Q: What does r2SCAN give for GeNb2O5 (P21/c)?
A: The average volume per atom is 13.0 Å³ per atom.

Q: What does r2SCAN give for LiBe2AlP2Se (P63)?
A: The average volume per atom is 16.1 Å³ per atom.

Q: What does r²SCAN+rVV10 give for HHfO (P-4m2)?
A: The average volume per atom is 9.8 Å³ per atom.

Task: estimate the r²SCAN+rVV10 result for MoO7Si2 (Pnc2).
Answer: average volume per atom 13.9 Å³ per atom

Task: estimate the r2SCAN result for zinc oxide (F-43m).
Answer: average volume per atom 11.8 Å³ per atom
Measurements on ZnO (P63mc) find a volume of 11.90 Å³/atom (298 K, diffraction).

Q: What does r²SCAN+rVV10 give for Rh2Al2Bi (I4/mmm)?
A: The average volume per atom is 16.9 Å³ per atom.

Task: estimate the r²SCAN+rVV10 result for Bi2PtO6 (P21/c).
Answer: average volume per atom 13.2 Å³ per atom

Task: estimate the r²SCAN+rVV10 result for Mg3P2Se2Sn (Pmmm).
Answer: average volume per atom 26.6 Å³ per atom

Task: estimate the r²SCAN+rVV10 result for gold ruthenium selenide (Au2RuSe3) (Pm).
Answer: average volume per atom 20.8 Å³ per atom

Task: estimate the r2SCAN result for intermetallic CoIrZn2 (I4/mmm).
Answer: average volume per atom 13.1 Å³ per atom

Task: estimate the r²SCAN+rVV10 result for bismuth zirconium oxide (Bi2ZrO5) (C2).
Answer: average volume per atom 15.3 Å³ per atom

Task: estimate the r2SCAN result for LaYGa2O6 (P31m).
Answer: average volume per atom 13.2 Å³ per atom

Task: estimate the r2SCAN result for CuGe2O5 (Pmma).
Answer: average volume per atom 13.1 Å³ per atom

Q: What does r2SCAN give for yttrium iridium boride (YIrB) (P212121)?
A: The average volume per atom is 16.0 Å³ per atom.

Task: estimate the r²SCAN+rVV10 result for HfLaO5Sb (P21/c).
Answer: average volume per atom 14.2 Å³ per atom

Q: What does r²SCAN+rVV10 give for O5SiSnZn (P-1)?
A: The average volume per atom is 12.3 Å³ per atom.